Simulation summary

When SrCaTi2O6 (P4/mmm) (1 + 1 superlattice) is calculated with SOGGA, the optical absorption threshold at 10 per micron is 2.658 eV, the reflectivity R(λ = 589 nm) is 23.31 %, the optical constant n at 589 nm is 2.867, the k (589 nm) is 0.004, the optical constant n at 193 nm is 2.126 and the k (193 nm) is 1.015.

When K2AlRhSeS3 (Cm, no. 8) (superlattice with a 1 + 1 repeat) is calculated with HSE, the conduction-band effective mass is 0.52 m_0.

We ran LAK on cerium disulfide (Fm-3m, no. 225) and found that its median of the optical transition energies is 2.434 eV.

We ran LDA on a nanosheet of InSb2Se (2L, θ = 180°, Sb atop Se) (remark: doubtful) and found that its workfunction is 5.28 eV.

When magnesium germanium phosphide (R3m, no. 160) is calculated with PET-MAD-S 1.6 (machine-learned potential), the formation enthalpy is -0.26 eV atom⁻¹.

We ran mBEEF on Ba2Au2GaSn (Pmc21, no. 26) (superlattice with a 1 + 1 repeat) and found that its mean density of states in a window of roughly ±0.4 eV centred on EF is 0.561 states/eV per atom.

When ordered K0.5Rb0.5GdSeS (P2/m, no. 10) (superlattice with a 1 + 1 repeat) is calculated with HSE, the largest local magnetic moment (spin contribution) is 7.021 μB.

We ran PET-MAD-S 1.6 (machine-learned potential) on Pd4AgAuSn2 (P4/nmm, no. 129) (superlattice with a 2 + 2 repeat) and found that its Hill-averaged shear modulus GH is 19.50 GPa, its isotropic Young's modulus in the Voigt–Reuss–Hill (VRH) scheme is 55.62 GPa, its Voigt-Reuss-Hill Poisson ratio ν_VRH is 0.426, its speed of sound (longitudinal, polycrystalline) is 3.587 km/s, its polycrystalline transverse sound velocity is 1.285 km/s and its Debye temperature derived from elastic moduli is 169.0 K.

When Cu3AsSe2S2 (P-42m, no. 111) (superlattice with a 2 + 2 repeat) is calculated with MACE-MPA-0 (machine-learned potential), the formation enthalpy is -0.17 eV atom⁻¹.

We ran r²SCAN on Cu3Ir (P63/mmc, no. 194) and found that its cell volume per atom is 12.3 Å³ per atom.

When a nanosheet of Po2Bi2S is calculated with r2SCAN+D4, the theoretical bandgap energy is 0.89 eV.

When alpha-silver gallium oxide (R-3m, no. 166) is calculated with MACE-MPA-0 (machine-learned potential), the cell volume per atom is 12.6 Å³ per atom. Measurements on AgGaO2 (Pna21) find a volume of 13.59 Å³/atom (293 K, diffraction).

We ran PET-OMat-S (machine-learned potential) on Ni6SnSb (Fm-3m) (1 + 1 superlattice) and found that its formation enthalpy is -0.17 eV atom⁻¹.

We ran HSE on LiIr2Si (Fm-3m, no. 225) and found that its cell volume per atom is 11.9 Å³ per atom.

We ran EAM (force field) on Fe2CoPdNi4 (Pmma, no. 51) (superlattice with a 2 + 2 repeat) and found that its bulk modulus B0 is 151 GPa.

When LiTlBr2Cl2 (Cm, no. 8) (superlattice with a 1 + 1 repeat) is calculated with HSEsol, the theoretical bandgap energy is 2.20 eV.